Calculated properties

molybdic oxide (MoO$_3$) [P2$_1$2$_1$2$_1$] by DFT-HSE06 → net spin moment 0.00 μ_B/atom
CsCdSb [P4/nmm] by DFT-r2SCAN → calculated density 5.47 g/cm3, E$_{compound}$ − E$_{competing}$ phases -68 meV atom⁻¹, cohesive energy 1.96 eV/atom, electronic density of states at the Fermi level N(E$_F$) 0.10 per eV per atom
silicon dioxide (SiO$_2$) [C2], (001)-oriented surface by DFT-r2SCAN (remark: may be polar) → γ$_{surf}$ 1.44 J m⁻² [experiment: SiO2 (phase not stated): mean surface energy 0.287 J/m² (surface free energy in vacuo)]
Cu$_4$MgNb$_2$Te$_8$ [I$\bar{4}$m2], temperature: 600, bands: hse06, carriers: holes, doping: 19 by strained cells' stresses (r²SCAN) → longitudinal elastic constant c$_l$ (input to AMSET) 38 GPa
tricobalt phosphide (Co$_3$P) [P4/nmm] by DFT-r2SCAN → K$_0$ 219 GPa
Sr3Ti3O8 [Pmma] by r²SCAN+DMFT at 600 K with no U on the anions, paramagnetic → DMFT energy of the lowest plasmon for the most conductive or the average polarisation 1.90 eV
TiVB$_4$ [P6/mmm] by DFT-r2SCAN → ρ(300 K) 11.3 μΩ-cm
GeSiC$_2$ [P3m1], carriers: holes by PBEsol, with HSE06's band energies → μ$_p$ along the axis of maximum hole mobility, from full matrix elements 240 cm²/(V s), μ$_p$ in the basal plane of a uniaxial (tetragonal, trigonal or hexagonal) crystal 240 cm²/(V s), μ$_p$ ∥ c (uniaxial crystal) 160 cm²/(V s), product of the hole mobility and the 3/2 power of the relative DOS effective mass 240 cm²/(V s), hole transport relaxation time τ$_h$ 110 fs, abs(S) at n$_h$ = 10¹⁸ cm⁻³ (same model) 470 μV/K
Mg$_4$HfN$_4$ [P$\bar{1}$] by DD-RSH-CAM with spin-orbit coupling → calculated band gap 2.82 eV
Sr$_2$Mg(BO$_3$)$_2$ [R$\bar{3}$m] by r²SCAN+rVV10 → net spin moment 0.00 μ_B/atom
Hg3WO4 [C2/c], temperature: 600, bands: hse06, carriers: holes, doping: 19 by phonons at Γ and the response to a field (r²SCAN+U) → total (electronic + ionic) dielectric constant passed to AMSET 23.0, effective POP energy 27 meV
Ta2NbB2 [P4/mbm], (301) surface by DFT-r2SCAN → γ$_{surf}$ 3.39 J m⁻²
PdSi$_3$P$_4$ [I$\bar{4}$2m] by DFT-HSE06 → calculated minimum vertical gap between the valence and conduction bands 1.25 eV
ThSb$_2$O$_7$ [Imma], wavelength: 248, thickness: 2000, diameter: 80, bias: 5, gap: HSE06, bands: semilocal, electron mobility: 65, hole mobility: 2.8 by a photodiode's simulation (drift-diffusion from r²SCAN and HSE06, with an input set by hand) (remark: with an input set by hand) → photodiode 3 dB bandwidth 4.10 GHz, photodiode quantum efficiency (QE) at 248 nm 100 %, bandwidth × quantum efficiency 4.10 GHz, photocurrent density at saturation 472.4 A/cm²
scandium(III) molybdate (Sc$_2$Mo$_3$O$_{12}$) [R$\bar{3}$c] by DFT-r2SCAN → calculated density 2.91 g/cm3, E$_{compound}$ − E$_{competing}$ phases -67 meV atom⁻¹, cohesive energy 6.14 eV/atom
Cr$_9$C$_7$N$_2$ [P$\bar{6}$m2] by r²SCAN, from the Fermi surface → average Drude plasma frequency 3.27 eV
zinc-blende GaP [F-43m] by DFT-r2SCAN → calculated density 4.13 g/cm3, E$_{compound}$ − E$_{competing}$ phases -459 meV atom⁻¹, cohesive energy 3.64 eV/atom [experiment: density 4130 kg/m³ (cubic -43m), cohesive energy 3.61 eV per atom (with the zero-point energy taken out)]
ZnBe$_2$O$_3$ [I$\bar{4}$m2] by DFT-r2SCAN → calculated density 4.39 g/cm3, E$_{compound}$ − E$_{competing}$ phases 91 meV atom⁻¹, cohesive energy 5.37 eV/atom
La3Cu3Sb4 [I-43d] by AMSET without the carriers' screening of phonons (r²SCAN's bands fitted to HSE06's, with spin-orbit coupling) → relative contribution of polar optical phonons to electron scattering in the pure crystal at 300 K 97 %, ratio of the maximum n-type power factor along the best axis to the worst-axis power factor at the same carrier concentration (AMSET, 300 K) 1.0, maximum n-type power factor along the best axis at 300 K (AMSET) 26.4 μW/(cm K²), AMSET n-type conductivity at 300 K for n = 10¹⁹ cm⁻³ 648 S/cm, AMSET-calculated mobility at 300 K for an electron concentration of 10¹⁹ cm⁻³ 405 cm²/(V s)
CaAl$_2$SiS$_6$ [Cmce] by DFT-r2SCAN → V/N 22.9 Å³/atom
LaAlF$_6$ [R$\bar{3}$m] by DD-r²SCANH with spin-orbit coupling → calculated band gap 12.46 eV
discandium carbide (Sc$_2$C) [P$\bar{3}$m1] by rev-vdW-DF2 → net spin moment 0.00 μ_B/atom
dipalladium silicide (Pd$_2$Si) [I4/mmm] by DFT-r2SCAN → calculated density 8.71 g/cm3, E$_{compound}$ − E$_{competing}$ phases 61 meV atom⁻¹, cohesive energy 4.91 eV/atom, electronic density of states at the Fermi level N(E$_F$) 0.36 per eV per atom [experiment: Pd2Si (Fe2P type, P-62m): density 9.589 g/cm³ (X-ray density)]
Nd2Sn2O7 [Fd-3m] by DFT-r2SCAN → formation energy -2.79 eV/atom [experiment: formation enthalpy -3061 kJ/mol (drop solution calorimetry with the oxides' enthalpies)]
NaNbO$_2$ [R3m] by DFT-r2SCAN → calculated density 5.59 g/cm3, E$_{compound}$ − E$_{competing}$ phases 27 meV atom⁻¹, cohesive energy 5.74 eV/atom
CdP2 [Pna21], temperature: 300 by Boltzmann equation in PET-MAD, on a structure that the potential relaxed and DFT didn't → coherence (tunnelling) conductivity normalised to total κ$_L$ at 300 K (BTE, MLIP force constants) 0.68 %, τ$_{4ph}$⁻¹/τ$_{tot}$⁻¹ for heat-carrying phonons at T = 300 K (machine-learned potential, Boltzmann equation) 8.1 %, phonon MFP at 50% of cumulative κ$_L$ at 300 K from the Boltzmann transport equation with an MLIP 216.2 nm, lattice contribution to the a-axis thermal conductivity at 300 K (MLFF + BTE) 7.00 W/(m·K), κ$_L$ along b at 300 K (BTE, MLIP) 7.32 W/(m·K), lattice thermal conductivity along the c axis at 300 K (BTE, MLIP) 8.00 W/(m·K) [experiment: CdP2 (P43212): thermal conductivity 15 W/(m K) (single crystal, 300 K)]
RbMoO$_3$ [Pm$\bar{3}$m] by DFT-r2SCAN → width of the transparency window above the lowest plasmon 1.06 eV, energy width of the hyperbolic regime 0.00 eV, chroma √(a*² + b*²) 66, CIE 1976 lightness (L*) 36, a* 65, b* (yellowness/blueness) -9
(10$\bar{1}$4) BaHf(BO$_3$)$_2$ surface [R$\bar{3}$] by DFT-r2SCAN → γ$_{surf}$ 0.80 J m⁻²
wurtzite beryllium telluride [P6$_3$mc], temperature: 300 by DFT-r2SCAN → κ$_L$ along c at 300 K (r2SCAN-BTE) 58.18 W/(m·K)
Mo$_3$B$_4$ [Immm], spin-orbit: if heavy by linear response in r²SCAN → r2SCAN electron-phonon coupling constant λ including any spin-orbit correction 0.85
CuHf$_4$S$_8$ [F$\bar{4}$3m] by r²SCAN+rVV10 → modulus of elasticity in shear 36 GPa, Young's modulus E 92 GPa
Fe$_3$ZnSn$_2$ [P6/mmm] by phonons alone in PBEsol, with the spins held in order, at 300 K → phonon-limited electrical resistivity at 300 K 47.35 μΩ-cm, phonon-limited electron mean free path at 300 K 4.1 nm